HISS gives a 2D sheet of CaI$_2$ an ionization potential (IP) of 7.83 eV.

PBEsol+D3 predicts that the tetragonal SrGaAlSe4(101) surface (P4/nbm) (9.6 Å thick film) has an ionization potential (IP) of 5.57 eV.

rVV10 gives the (010) surface of orthorhombic YNbIr$_2$Sb$_2$ (Pmn2$_1$, no. 31) (9.0 Å film) an ionization potential (IP) of 3.77 eV.

SOGGA predicts that the (010) surface of monoclinic Sb$_2$Se$_3$ (P2$_1$/m, no. 11) (6.0 Å film) has an ionization potential (IP) of 5.64 eV. In the lab, Sb2Se3 (orthorhombic, Pbnm setting, Pnma) shows an ionisation energy of 5.13 eV ((100) face, XPS valence band edge and secondary electron cut-off).

PBEsol gives the (100) surface of orthorhombic BaAu$_2$P$_4$ (Fddd, no. 70) (4.9 Å film) an ionization potential (IP) of 3.84 eV.

PBEsol predicts that the (010) surface of MgCdTe2 (C2/m) (8.4 Å film) has an ionization potential (IP) of 4.78 eV.

r2SCAN predicts that the (100) surface of Cs2TiBr5I (I4mm) (7.7 Å film) has an ionization potential (IP) of 6.40 eV.

r2SCAN predicts that the (11$\bar{2}$0) surface of rhombohedral CsO$_3$Br (R3m, no. 160) (16.1 Å film) has an ionization potential (IP) of 6.86 eV.

r2SCAN predicts that the (100) surface of TlIn4I5 (Immm) (7.2 Å film) has an ionization potential (IP) of 4.83 eV.

PBEsol predicts that the (100) surface of orthorhombic RbAgO$_2$ (Cmcm, no. 63) (7.0 Å film) has an ionization potential (IP) of 3.99 eV.

WC gives a neutral Se vacancy (next to 3 Bi) in a sheet of BiAsSe$_3$ (45-atom cell) an ionization potential (IP) of 5.22 eV.

LDA predicts that the (100) surface of tetragonal Cs$_2$PbF$_2$Cl$_2$ (I4/mmm, no. 139) (4.9 Å film) has an ionization potential (IP) of 5.81 eV.

r2SCAN+SOC gives the (100) surface of Ba2Bi2S5 (C2/m) (11.8 Å film) an ionization potential (IP) of 3.85 eV.

r2SCAN+rVV10 predicts that a sheet of AgInP2Se6 (P-31c) (1 layer) has an ionization potential (IP) of 5.64 eV.

r2SCAN+SOC gives the (100) surface of monoclinic SrV$_3$O$_8$ (C2/m, no. 12) (4.3 Å film) an ionization potential (IP) of 6.02 eV.

r2SCAN predicts that the (10$\bar{1}$0) surface of trigonal CdCo$_2$F$_6$ (P$\bar{3}$1m, no. 162) (13.4 Å film) (remark: doubtful: the cell isn't fully relaxed) has an ionization potential (IP) of 5.31 eV.

HSE06 predicts that the (001) surface of cubic YFeF$_6$ (Fm$\bar{3}$m, no. 225) (8.2 Å film) has an ionization potential (IP) of 10.09 eV.

HSE06 predicts that the (11$\bar{2}$0) surface of hexagonal MgCN$_2$ (P6$_3$/mmc, no. 194) (6.5 Å film) has an ionization potential (IP) of 6.28 eV.

HSEsol+SOC predicts that the (010) surface of orthorhombic HfO$_2$ (Pbcn, no. 60) (11.4 Å film) has an ionization potential (IP) of 7.98 eV.

HSE06 gives the (010) surface of monoclinic LiVTiSe$_4$ (Cm, no. 8) (3.5 Å film) an ionization potential (IP) of 6.43 eV.

SG4 gives the (010) surface of monoclinic Cs$_4$PtO$_4$ (C2/m, no. 12) (6.6 Å film) an ionization potential (IP) of 1.38 eV.

r2SCAN+SOC predicts that the (10-11) surface of Hf3N4 (R-3m) (14.6 Å film) has an ionization potential (IP) of 5.44 eV.

r2SCAN gives the (010) surface of orthorhombic SrGaBi (Pnma, no. 62) (9.7 Å film) an ionization potential (IP) of 3.70 eV.

HSE12s gives the (100) surface of Ag2SiS3 (Cmc21) (11.4 Å film) an ionization potential (IP) of 6.51 eV.